First-principles data

With r2SCAN+rVV10, we obtain for MnN₂O₂ in No. 164 a lattice constant a of 2.904 angstrom, a unit cell dimension c of 8.219 angstrom, a volumetric mass density of 3.179 g cm⁻³ and a ⟨dNN⟩ of 1.592 angstrom.
With PBEsol+DMFT, we obtain for Co₆Fe₃Al₂In in No. 71 (-2.25% axial strain in the [100] direction) a largest local d moment surviving at long times in the paramagnet of 2.540 μB and a maximum instantaneous local moment of a d shell of 2.752 μB.
Calculations on zinc tungstate (ZnWO₄) in No. 13 ((010) biaxial strain, ε = +2%) with r²SCAN yield an energy relative to the unstrained structure of 7.068 meV per atom and a mean in-plane normal stress in the tension-positive convention of 5.129 GPa.
With MACE-MPA-0+D3(BJ) (machine-learned potential), we obtain for ScInTe₃ in No. 36 (-4.5% axial strain in the [100] direction) an average volume per atom of 31.5 A^3/atom.
Calculations on Sc₄TaCd₅ in No. 123 with HSE yield a density of electronic states g(E) within roughly 0.2 eV on either side of the Fermi level of 0.549 states/eV per atom.
With r2SCAN-L, we obtain for La₆HfSc₂ in No. 12 (C2/m ordering, 33% unlike pairs) (remark: doubtful: it includes the strain energy of another functional's geometry) an E_form of 0.15 eV per atom.
Calculations on magnesium acetylide (MgC₂) in No. 136 ((100)-plane biaxial strain: +3%, cell clamped out of plane) with r²SCAN (remark: doubtful) yield a directionally averaged hole effective mass (harmonic mean) of 1.439 m_0.
With r²SCAN, we obtain for CsCuF₆ in No. 148 ((101̄0) biaxial strain, ε = +1%) a calculated band gap of 1.30 eV.
With r²SCAN, we obtain for Ag₄SiCO₆ in No. 6 an E_form of -1.17 eV per atom.
Calculations on PtCoSn in No. 12 with r²SCAN yield a net magnetic moment μ of 0.48 μB/atom.
With GGA-PBEsol, we obtain for NbW₄Mo₅ in No. 123 (-1% axial strain in the [001] direction) an average volume per atom of 15.6 A^3/atom.
With PET-OMat-S (machine-learned potential), we obtain for Na₃GaI₄ in No. 139 (+1.5% axial strain in the [110] direction) an average volume per atom of 35.7 A^3/atom.
With r2SCAN+rVV10, we obtain for 1T-VTe2 in P-3m1 (+1% uniaxial strain along [0001]) a calculated band gap of 0.00 eV.
Calculations on C₆H₈B₂O₄ in No. 2 with rVV10 yield an average volume per atom of 8.9 A^3/atom. When it is measured, the volume is 9.30 Å³/atom (293 K, diffraction).
With HSE, we obtain for YGaSnSi in No. 123 (remark: without LO-TO splitting) a maximum zone-center phonon frequency (no LO-TO splitting) of 289 cm-1.
Calculations on IrPd5Ni6 in Pmm2 with vdW-DF2 yield a density of electronic states g(E) within roughly 0.4 eV on either side of the Fermi level of 1.682 states/eV per atom, a spin polarization around the Fermi energy of -37.52 % and a maximum local spin moment of 0.738 μB.
With HSE, we obtain for LaLiCdAs₂ in No. 156 a calculated band gap of 1.27 eV.
With EAM (force field), we obtain for Ti₃MoAl₂ in No. 65 (remark: without LO-TO splitting) a maximum zone-center phonon frequency (no LO-TO splitting) of 293 cm-1.
With HSEsol, we obtain for TiNiCu₄Al₂ in No. 47 ((010) biaxial strain, ε = -1%) a density of electronic states g(E) within roughly 0.2 eV on either side of the Fermi level of 0.407 states/eV per atom.
Calculations on Ni3P in I-4 (+1.2% uniaxial strain along [001]) with GGA-PBEsol yield a density of electronic states g(E) within roughly 0.4 eV on either side of the Fermi level of 0.645 states/eV per atom, an energy relative to the unstrained structure of 0.693 meV per atom and an applied uniaxial stress (σ > 0 for tension) of 1.907 GPa.
Calculations on Co₂Pt₃Ni₃ in No. 8 with GGA-PBEsol yield an average volume per atom of 12.5 A^3/atom.
Calculations on Sr2LuSbO6 in C2/m with HSE yield a calculated minimum vertical band gap of 5.561 eV.
With SevenNet-0+D3(BJ) (machine-learned potential), we obtain for C₂H₁₂F₆N₆Ti in No. 12 ((001) biaxial strain, ε = +2.4%) an energy relative to the unstrained structure of 2.346 meV per atom and a mean in-plane normal stress in the tension-positive convention of 1.485 GPa.
With GGA-PBEsol, we obtain for Ti₃CoS₆ in No. 146 (R3 ordering, 55% unlike pairs) a maximum local spin moment of 1.350 μB and a ΔE relative to the R3̄ configuration of 120.7 meV per atom.
With DD-RSH-CAM, we obtain for calcium zinc oxysulfide (CaZnOS) in No. 186 a calculated minimum vertical band gap of 4.891 eV. Experiment gives it an optical gap of 4.5 eV (the peak of the host exciton's band, not its onset, at 10 K, by luminescence excitation spectroscopy, on a powder).
With GGA-PBEsol, we obtain for ordered Cd₀.₇₅Mg₀.₂₅S₀.₇₅Se₀.₂₅ in No. 38 an E_form of -0.79 eV per atom.
Calculations on AlB₂P₂Sb in No. 156 with WC+SOC (remark: doubtful: the gap is so narrow that the bands may be inverted) yield an average electron effective mass of 0.36 m_0.
Calculations on hexagonal close-packed aluminum (uniaxial [0001] strain of +1.6%, laterally clamped) with OFR2 yield a density of electronic states g(E) within roughly 0.2 eV on either side of the Fermi level of 0.418 states/eV per atom and an average vF of 14.49 10⁵ m/s.
With HSE, we obtain for Fe₂AgGa₃ in No. 123 (antiferromagnetic order between adjacent (110) planes) a density of electronic states g(E) within roughly 0.4 eV on either side of the Fermi level of 0.299 states/eV per atom and a maximum local spin moment of 3.016 μB.
Calculations on K2LiScBr6 in P4/mcc with GGA-PBEsol yield a directionally averaged hole effective mass (harmonic mean) of 3.216 m_0, a 50th-percentile optical transition energy of 7.310 eV and a ΔE relative to the I4/m configuration of 30.03 meV per atom.
Calculations on La₃VSb₅ in No. 193 with PET-OMat-S (machine-learned potential) yield a bulk modulus K of 57 GPa.
Calculations on ordered Sn₀.₅Ge₀.₅Se₀.₅Te₀.₅ in No. 160 with rVV10 yield a lowest optical phonon frequency at Γ (imaginary shown as negative) of 34.75 cm-1.